crystal, symmetry, system, method, remark, result, expt.
ordered Ge0.25Si0.75, "P-4m2, #115", -, HSE03, -, computed band-gap energy 0.8 eV, -
AlGa2Mo, "I4/mmm, #139", -, r2SCAN+SOC, -, formation energy -0.1 eV atom⁻¹, -
Zn3Ca2BaO3S3, "R3, #146", -, HSE06, -, "frequency of the highest optical mode at Γ in the computed cell 534.2 cm^-1; energy of mixing ΔE_mix (reference states: BaZnOS and CaZnOS, both in space group P3m1) -3.441 meV per atom", -
Mg2NiAg3, R-3m, -, PET-OMat-S (machine-learned potential), -, arithmetic mean of the Voigt and Reuss shear moduli 29.11 GPa; polycrystalline Young's modulus (Hill) 77.82 GPa; C11 127.1 GPa; C12 65.38 GPa; C13 51.71 GPa; C33 124.8 GPa, -
MnRh2Al3, P4/mmm, +0.75% biaxial strain in the (001) plane, HSE06, -, computed band-gap energy 0.0 eV, -
CuAl2-type Ta2Ni, I4/mcm, +2% biaxial strain in the (100) plane, HSE06, -, cell volume per atom 16 A^3/atom, unstrained Ta2Ni (I4/mcm): volume 15.69 Å³/atom (diffraction)
InMgF6, "Fm-3m, #225", -, HSE06, without LO-TO splitting, ω_max(Γ) 570 cm^-1, -
Hf2GeS4Se2, "Cm, #8", "uniaxial [010] strain of -1.5%, laterally clamped", r2SCAN+D3(BJ), -, mean distance to the closest neighbouring atom 2.403 angstrom; shortest bond length from S to its first coordination sphere 2.270 angstrom, -
Hg2Mg2STe3, "R3m, #160", -, PBEsol, -, formation energy -0.5 eV atom⁻¹, -
In2MgCaI6, "Pm, #6", -, rVV10, -, electron band mass 0.56 m_e, -
InAlPSb, "Cm, #8", -, HISS, doubtful: it includes the strain energy of another functional's geometry, "energy of mixing ΔE_mix (reference states: Al2PSb and In2PSb, both in space group Cm) -4.864 meV per atom", -
Al8Ag2RhTi, "P422, #89", -, r2SCAN+D3(BJ)-ATM, -, DOS within ~0.4 eV of EF 0.418 states/eV per atom, -
VAu3SSe3, "R3m, #160", using the Ag3VSSe3 cell parameters, PET-OMAD-S+D3(BJ) (machine-learned potential), -, min. optical phonon freq. at Γ (imag. as negative) 27.09 cm^-1, -
CuSiSO2, "Pmc21, #26", P = 1 GPa, vdW-DF-C09, "doubtful: the run may have ended in a false, metastable or unconverged electronic or spin state", largest local spin magnetic moment μ_spin 0.000 μ_B, -
NiRh2Ge, "P4/mmm, #123", -, PBEsol, -, C13 220.5 GPa; C33 272.7 GPa; C44 123.0 GPa; Poisson's ratio (Voigt–Reuss–Hill average) 0.344; polycrystalline longitudinal elastic wave velocity vl 5.670 km/s; polycrystalline transverse sound velocity 2.766 km/s, -
TiTa7, P4/mmm, -, PBEsol, -, DOS within ~0.2 eV of EF 1.526 states/eV per atom, -
Hg2ZnAu6Pt3, "Cmm2, #35", "(100) biaxial strain, ε = -1%", GAM, -, cell volume per atom 18 A^3/atom, -
sulfuric anhydride (SO3), "P21/c, #14", [001]–[010] shear strain: +4.5%, SevenNet-l3i5+D3(BJ) (machine-learned potential), -, strain energy 0.523 meV per atom; shearing stress 0.279 GPa, -
Si3C, "P-4m2, #115", "(001) biaxial strain, ε = +1.6%", PBEsol, -, strain energy 4.667 meV per atom; mean in-plane stress σ∥ (positive = tensile) 3.330 GPa, -
Ag4CaBaSi4, "Cmmm, #65", -, PBEsol, -, cell volume per atom 20 A^3/atom, -
NaK2RbI4, "P2/m, #10", -, HSE06, -, formation energy -1.6 eV atom⁻¹, -
Al4W2La, "I4/mmm, #139", -, HSE06, without LO-TO splitting, ω_max(Γ) 372 cm^-1, -
Zn2Cu4SiGeS8, "Pm, #6", -, r2SCAN, -, computed band-gap energy 1.2 eV, -
Sn2ZrSe6, "R-3, #148", using the TiSn2Se6 cell parameters, HSE06+D3(BJ), doubtful, computed Eg^dir 1.075 eV, -
CuScY, "I4mm, #107", -, HSE06, -, cell volume per atom 23 A^3/atom, -
YIn3Sc3N7, "R3m, #160", -, r2SCAN0, -, computed band-gap energy 3.4 eV, -
GaAl4As4Sb, I-4m2, -, MS-PBEl, -, electron band mass 0.14 m_e, -
strontium metaphosphate (SrP2O6), "P-31m, #162", -, r2SCAN+D4, -, electron band mass 0.54 m_e, -
Zr3S2Se4, "P-3m1, #164", "(0001) biaxial strain, ε = -1%", rVV10+SOC, -, min. optical phonon freq. at Γ (imag. as negative) 21.71 cm^-1, -
Sn2HfSr2BaO9, "P3m1, #156", -, GW (G₀W₀@r2SCAN), -, computed band-gap energy 5.0 eV, -
Li2InBS4, I-4, -, HSE06, -, electron band mass 0.42 m_e, -
Co3Ni, Pm-3m, at 3 GPa, r2SCAN+SOC, -, DOS within ~0.2 eV of EF 0.777 states/eV per atom; largest local spin magnetic moment μ_spin 1.920 μ_B; maximum absolute site-resolved orbital moment m_orb 0.070 μ_B, -